HSEsol+SOC gives the (11-20) surface of Ba2AuP in R-3m (9.3 Å film) (remark: doubtful: it includes the strain energy of another functional's geometry) a γ_surf of 0.59 J/m². HSE06+D3 predicts that a 2D sheet of S2Zr in R-3m, no. 166 (2L) has a calculated direct band gap of 2.593 eV and a directional harmonic mean hole mass ⟨1/m_h*⟩⁻¹ of 0.274 m₀. DFT-PBEsol predicts that LiNaTe in Pnma, no. 62 has a mean atomic volume of 24.0 Å^3/atom. When it is measured, the volume is 25.07 Å³/atom (diffraction). DFT-HSE06 gives anti-K2NiF4-type Br2K4O a calculated direct band gap of 2.204 eV. MACE-MPA-0 (machine-learned potential) gives a neutral Zn-on-Cd antisite defect (site 1 of 3) in Cd3STe5Zn3 in P1, no. 1 (24 atoms per supercell, pure elements as reference) an energy of formation of -0.01 eV. DFT (LDA) gives the (110) pyrite-type N2Si surface (film thickness 9.4 Å) a calculated direct band gap of 0.954 eV. SG4 predicts that Na2S2SbScSe2 in P2/m, no. 10 has a longitudinal sound speed in the polycrystalline material of 4.572 km/s, a speed of sound (shear waves, polycrystal) of 2.672 km/s and an elastic-constant Debye temperature T_D of 312.8 K. DFT-r2SCAN gives the (010) surface of Ba3SnCl2 in Immm (9.9 Å film) a DOS near E_F (about ±0.2 eV) of 0.273 states/eV per atom. DFT-HSE06 gives the (100) surface of LiAgMoO4 in I-4 (12.6 Å film) an ionisation energy of 8.06 eV. DFT-PBEsol predicts that CaGa2Ru in Pnma, no. 62 has an incompressibility of 97 GPa. DFT-r2SCAN predicts that the (010) ClMnS2Sb surface in Pnma, no. 62 (film thickness 3.8 Å) (remark: not the ground state) has an EA of 3.95 eV. r²SCAN+SOC predicts that the (101) Au2CuSc3 surface in P4/mmm, no. 123 (film thickness 6.3 Å) has a work function φ of 3.45 eV. DFT-r2SCAN predicts that the (101) Mg2Y3 surface in P4/mmm, no. 123 (film thickness 10.9 Å) has a work function φ of 3.23 eV. HISS gives the (10-10) InNTi2 MAX phase surface (film thickness 10.6 Å) a work function φ of 3.65 eV. MACE-MPA-0 (machine-learned potential) gives Al5GaSr in P4mm, no. 99 an enthalpy of formation of -0.11 eV/atom. DFT (LDA) gives Cr substituting for vanadium in S4VW in P-3m1, no. 164 (on 1 of 6 sublattice sites) (remark: doubtful: it includes the strain energy of another functional's geometry) a ΔE_sub of 0.69 eV.